ReMgSr$_{2}$O$_{6}$ in Fm$\bar{3}$m, No. 225, external pressure of 10 GPa by GGA-PBE → atomic volume 12 Å³ per atom [lab value: ReMgSr2O6 (I4/mmm) at ambient pressure: volume 12.30 Å³/atom (diffraction)]
ordered Mg$_{0.4}$Zn$_{0.6}$Te in R3m, No. 160 by GGA-PBE → atomic volume 31 Å³ per atom
Sc$_{5}$N$_{4}$P in R$\bar{3}$m, No. 166, biaxially strained by +4.5% in the (11$\bar{2}$0) plane by GGA-PBE → atomic volume 13 Å³ per atom
TaSi$_{2}$ (tantalum disilicide) in I4/mmm, No. 139 by GGA-PBE → atomic volume 15 Å³ per atom [lab value: TaSi2 (P6422): volume 14.47 Å³/atom (diffraction)]
InGa2Al3N6 in Cm, at 16 GPa by GGA-PBE → atomic volume 11 Å³ per atom
orthorhombic tridymite (silicon dioxide) in C222$_{1}$, No. 20, uniaxial strain ∥ [010]: -3% by GGA-PBE → atomic volume 16 Å³ per atom [lab value: unstrained SiO2 (C2221): volume 15.08 Å³/atom (diffraction)]
thallium indium sulfide-III, biaxially strained by -1% in the (11$\bar{2}$0) plane by MACE-MPA-0 (machine-learned potential) → atomic volume 24 Å³ per atom [lab value: unstrained TlInS2 (P63/mmc): volume 23.43 Å³/atom (diffraction)]
ScIn3B3 in R3m, +1.5% biaxial strain in the (0001) plane by PET-OMat-S (machine-learned potential) → atomic volume 22 Å³ per atom